Computed values

C3 Ge2 Hf1 Si4 (No. 160) by r2SCAN+rVV10 (remark: doubtful: it includes the strain energy of another functional's geometry) -> heat of formation 0.05 eV atom⁻¹
Ba1 Ca1 Hf1 O6 Zr1 (No. 47) by PBE -> heat of formation -3.27 eV atom⁻¹
P2 Pt1 Sn3 (No. 1) by r²SCAN -> heat of formation -0.27 eV atom⁻¹
C2 V1 W1 (No. 25) by PBEsol (remark: doubtful: it includes the strain energy of another functional's geometry) -> heat of formation -0.16 eV atom⁻¹
Al1 In1 O6 Rb6 (No. 8) by SevenNet-l3i5 (machine-learned potential) -> heat of formation -1.63 eV atom⁻¹
full-Heusler CrRu₂Al by SCAN (remark: not the ground state; doubtful: it includes the strain energy of another functional's geometry) -> heat of formation -0.48 eV atom⁻¹
F12 K2 Pb1 W1 (No. 65) by LDA -> heat of formation -2.69 eV atom⁻¹
Zn2SiO4 (Pbam) by AM05 (remark: doubtful: it includes the strain energy of another functional's geometry) -> heat of formation -1.86 eV atom⁻¹ [observed: Zn2SiO4 (R-3): formation enthalpy -1643 kJ/mol (298 K, Kubaschewski's thermochemical tables)]
SnZrNb2S8 (P3m1) by r2SCAN+D3(BJ)-ATM -> heat of formation -1.20 eV atom⁻¹
Au1 Bi2 Tl1 (No. 123) by SevenNet-0 (machine-learned potential) (remark: doubtful: it relaxed to a cell whose proportions differ from the given one's by over 8%) -> heat of formation 0.09 eV atom⁻¹
Cl1 In1 Te1 (No. 186) by PW91 (remark: doubtful: it includes the strain energy of another functional's geometry) -> heat of formation -0.58 eV atom⁻¹
Co4InGa (P-6m2) by LDA -> heat of formation 0.11 eV atom⁻¹
Al1 C2 Cr4 Ga1 (No. 187) by SCAN (remark: doubtful: it includes the strain energy of another functional's geometry) -> heat of formation -0.15 eV atom⁻¹
Cr2 Ho1 Mn4 Sn6 (No. 35) by PBE -> heat of formation -0.06 eV atom⁻¹
epsilon-MoO₃ by PBEsol (remark: doubtful: it includes the strain energy of another functional's geometry) -> heat of formation -2.07 eV atom⁻¹ [observed: MoO3 (Pnma): formation enthalpy -745.3 kJ/mol (298 K, Kubaschewski thermochemical tables)]
Ti2TaVSe8 (Cmm2) by r²SCAN (remark: doubtful: it includes the strain energy of another functional's geometry) -> heat of formation -0.94 eV atom⁻¹